Calculations on ThReAl (No. 74) with DFT (PBEsol) yield a logarithmically averaged phonon energy ħω_log of 10.2 meV, a London magnetic penetration depth of the defect-free crystal of 56 nm, a clean-limit coherence length of 81 nm, a relative spread of the superconducting gap Δk across the Fermi surface of 66 %, a λ × mean-squared phonon energy of 155 meV² and a μ₀H_c(0 K) of 55 mT. Calculations on hexagonal yttrium oxysulfide (No. 164) with rev-vdW-DF2 yield a computed band gap of 2.96 eV. Measurements on it find a band gap of 4.8 eV. Calculations on Mg2Rh3Al2 (No. 123) with DFT (r2SCAN) yield a V/N of 14.8 Å³ per atom. Calculations on Sc2RhO2 (I4/mmm) with r2SCAN+rVV10 yield a width of the hyperbolic energy window of 1.07 eV, a CIE 1976 a,b chroma of 2, a lightness index L* of 56, a CIELAB a* of 1, a CIE 1976 colour parameter b* of -1 and a lowest principal plasma energy of 1.67 eV. With r2SCAN with independent particles and HSE06's gap, at 589 nm, we obtain for SnF3 (No. 225) a Δn at 589 nm (for hν < direct Eg) of 0.000 and a real part of the refractive index at 589 nm (provided the direct gap exceeds the photon energy) of 1.58. With hybrid DFT (HSE06), we obtain for LiRaF3 (No. 194) a V/N of 13.7 Å³ per atom. Calculations on CsLiO (No. 139) with r2SCAN+U yield a ρ of 3.56 g cm⁻³ and an E_compound − E_competing phases of 106 meV atom⁻¹. Calculations on BaIn2 (No. 74) with DFT (PBEsol) yield a λ × mean-squared phonon energy of 22 meV² and a logarithmically averaged phonon energy ħω_log of 9.2 meV.